At the DFT (LDA) level, orthorhombic BiO₆Pb₂Ta in Amm2, no. 38 (strained +1.12% in shear between [001] and [100]) shows a hole mass (harmonic mean over directions) of 0.583 m_e, an energy relative to the unstrained cell of -0.078 meV/atom and a shear stress of -0.131 GPa.
According to PET-OMAD-S (machine-learned potential), MgHg2Te3 in P3m1 has a volume of 34.2 Å³/atom.
Experiment gives unstrained PbTiO3 (P4mm) a volume of 12.68 Å³/atom (298 K, diffraction). At the PBE+U level, tetragonal PTO (-0.8% equibiaxial strain in (110)) shows a volume of 13.7 Å³/atom.
As measured, HfTiO4 (orthorhombic, Pbcn) has an optical gap of 3.42 eV (film, annealed, indirect allowed transition, XPS Hf:Ti 0.38:0.62, optical absorption). According to PBE0, orthorhombic HfTiO₄ (hafnium titanate) in Pnc2, no. 30 (+2.4% equibiaxial strain in (001)) has a calculated band gap of 5.23 eV.
According to DFT-PBE, Ca2CoAg in P4/mmm (remark: doubtful: the run may have ended in a false, metastable or unconverged electronic or spin state) has a density of states within about 0.2 eV of the Fermi level of 0.667 states/eV per atom, a mean Fermi velocity of 3.036 10⁵ m/s and a largest spin moment on one atom of 0.000 μB.
According to DFT (r2SCAN), Sc5InN6 in C2/m (-0.5% biaxial strain in the (100) plane) has a calculated smallest direct gap of 1.590 eV.
At the DFT-PBEsol level, SiGe2N4 in P21/m shows a shortest distance from Ge to its first shell of neighbours of 1.825 Å and a longest distance from Ge to its first shell of neighbours of 1.856 Å.
At the DFT (LDA) level, rhombohedral Ag₃Cu₃Sn₂ in R3̄m, no. 166 (remark: doubtful: it includes the strain energy of another functional's geometry) shows a formation energy of 0.11 eV/atom.
According to rev-vdW-DF2, triclinic CuH₁₂N₂O₆Sn in P1̄, no. 2 ((100) in-plane biaxial strain of +3%, no out-of-plane cell relaxation) has a largest spin moment on one atom of 0.572 μB, an energy relative to the unstrained cell of 2.814 meV/atom and a mean in-plane stress, positive in tension of 2.382 GPa.
At the DFT-PBE level, trigonal Hf₂O₆Sn in P3̄m1, no. 164 shows a density of 9.540 g/cm³, a mean distance to the nearest neighbour of 2.195 Å, a lattice constant a of 3.566 Å, a lattice constant c of 9.038 Å and a mean distance from the Sn site to its 8 nearest neighbours of 2.226 Å.
At the DFT-PBE level, cubic AgCu₂In in F4̄3m, no. 216 (external pressure of 8 GPa) shows a density of states within about 0.2 eV of the Fermi level of 0.264 states/eV per atom and a mean Fermi velocity of 12.95 10⁵ m/s.
At the PET-OMat-S (machine-learned potential) level, monoclinic Pt₂Se₈SnTa in P2/m, no. 10 (remark: doubtful: it includes the strain energy of another functional's geometry) shows a formation energy of -0.40 eV/atom.
According to SevenNet-l3i5 (machine-learned potential), monoclinic HfMo₂N₄W in P2/m, no. 10 has a shear modulus (Hill average) of 115.0 GPa, a Young's modulus (Hill average) of 306.3 GPa, a Poisson's ratio (Hill average) of 0.332, a longitudinal speed of sound in a polycrystal of 6.162 km/s, a transverse speed of sound in a polycrystal of 3.093 km/s and an elastic Debye temperature of 471.1 K.
At the DFT-PBEsol level, B11 AgZr in P4/nmm, no. 129 shows a formation energy of -0.16 eV/atom.
According to DFT-PBE, Pb2SnTiO6 in R3m has a hole mass (harmonic mean over directions) of 0.873 m_e and an energy relative to the P4/mmm structure of -24.28 meV/atom.
At the r2SCAN+rVV10 level, monoclinic CuLi₄MnO₄ in P2/m, no. 10 shows a net magnetic moment of 0.40 μB/atom.
At the DFT-PBEsol level, monoclinic CoFeSn₂ in P2₁, no. 4 shows a net magnetic moment of 0.33 μB/atom.
According to DFT (r2SCAN), orthorhombic Nb₃O₈Ti in Cmmm, no. 65 (under uniaxial strain of -4.5% in the [010] direction) has a volume of 11.2 Å³/atom.
According to DFT-PBE, Sc2InN3 in C2/m has a density of 5.672 g/cm³, a mean distance to the nearest neighbour of 2.257 Å, a lattice constant a of 16.78 Å, a lattice constant b of 3.253 Å, a lattice constant c of 5.596 Å and a β of the conventional cell of 108.9 °.
At the DFT-PBEsol level, orthorhombic AlBi₄CaMn₂ in Pmm2, no. 25 (remark: doubtful: the result may have an error that comes from the set-up or the analysis) shows a mean distance from the Al site to its 12 nearest neighbours of 3.209 Å.
At the PET-OMat-S+D3(BJ) (machine-learned potential) level, trigonal Ga₃InSe₃Te in P3m1, no. 156 (uniaxially strained by +3% along [112̄0], zero transverse strain) shows a lowest optical phonon at the zone centre (negative if imaginary) of 14.43 cm⁻¹.
At the DFT (r2SCAN) level, hexagonal Co₃Ge₂ in P6̄m2, no. 187 shows a net magnetic moment of 0.61 μB/atom.
According to DFT-PBEsol, monoclinic Ag₅Ba₂LaS₆ in C2/m, no. 12 (-1.2% equibiaxial strain in (001)) has a longest distance from Ag to its first shell of neighbours of 2.909 Å and a strain normal to the (001) plane of 0.963 %.
Experimentally, SiO2 (P3221) has a volume of 12.55 Å³/atom (diffraction). At the PET-MAD-S 1.6 (machine-learned potential) level, SiO2 in P6322 shows a volume of 15.6 Å³/atom.
At the GLLB-SC level, orthorhombic Hf₂O₆PbSn in Amm2, no. 38 ((010) in-plane biaxial strain of +2%, no out-of-plane cell relaxation) (remark: doubtful) shows a hole mass (harmonic mean over directions) of 0.782 m_e.
In the lab, ZrO2 (Fm-3m) at ambient pressure shows a volume of 10.99 Å³/atom (diffraction). At the rigid-ion Morse (force field) level, cubic zirconium dioxide in Fm3̄m, no. 225 (external pressure of 10 GPa) shows a volume of 10.7 Å³/atom.
At the vdW-DF-cx level, TiNbRu4 in F-43m shows a density of states within about 0.2 eV of the Fermi level of 1.140 states/eV per atom.
According to PBE+U, orthorhombic CrLa₃O₈Sn in Cmcm, no. 63 has a largest spin moment on one atom of 1.060 μB.
At the HSE06@PBE level, trigonal Mg₂SSe in P3m1, no. 156 shows a calculated band gap of 3.68 eV.
According to DFT-PBEsol, tetragonal AlInSb₂ in P4̄m2, no. 115 has a calculated band gap of 0.73 eV.
According to PBE+D3(BJ), tetragonal AsLi₂NPb in P4/mmm, no. 123 has a volume of 15.7 Å³/atom.
At the rVV10 level, Cu2CdSnO4 in P4mm shows a density of states within about 0.2 eV of the Fermi level of 0.303 states/eV per atom and a spin polarisation near the Fermi level of -8.97 %.